Simulation summary

Crystal & Space group & Theory & Result & measured \\
\hline
trigonal Ag$_2$PdF$_6$ & P-31m & r2SCAN+rVV10 & net magnetic moment μ 0.00 μ_B/atom & - \\
MgTi2O4 & Fd-3m & r2SCAN & calculated density 4.01 g/cm^3 & density = 4.05 g/cm³ (spinel, pycnometry) \\
trigonal Cu$_2$MnF$_6$ & P-3m1 & PBE & calculated density 2.53 g/cm^3; energy relative to competing phases 94 meV/atom; cohesive energy (E$_{coh}$) 3.74 eV atom⁻¹ & - \\
hexagonal CsTcBr$_3$ & P6$_3$/mmc & r2SCAN+rVV10 & average volume per atom 29.0 Å³ per atom & - \\
rhombohedral SrReO$_3$ & R-3c & r2SCAN linear response, Monte Carlo & AFM transition temperature T_N from linear-response J$_{ij}$ 1085 K & - \\
cubic WMn$_2$ & Fd-3m & PBE & average volume per atom 12.4 Å³ per atom & - \\
orthorhombic Mo$_3$B$_4$ & Immm & r2SCAN & G-modulus 191 GPa; modulus of elasticity 479 GPa & - \\
monoclinic Cr$_2$O$_3$(AsO$_4$) & P2$_1$ & the filling of voids (a learned potential's choice of filling) & incorporated Li content x (atoms/f.u.) 1 & - \\
monoclinic Er$_4$Sc$_2$O$_9$ & C2/m & r2SCAN & average volume per atom 12.5 Å³ per atom & - \\
scheelite-type strontium chromate & - & r2SCAN+rVV10 & average volume per atom 13.6 Å³ per atom & SrCrO4 (P21/c): volume = 14.26 Å³/atom (diffraction) \\
rhombohedral Rb$_2$LiMoCl$_6$ & R3 & r2SCAN & average volume per atom 26.2 Å³ per atom & - \\
BaBe3O4 & P6322 & r2SCAN & average volume per atom 10.8 Å³ per atom & - \\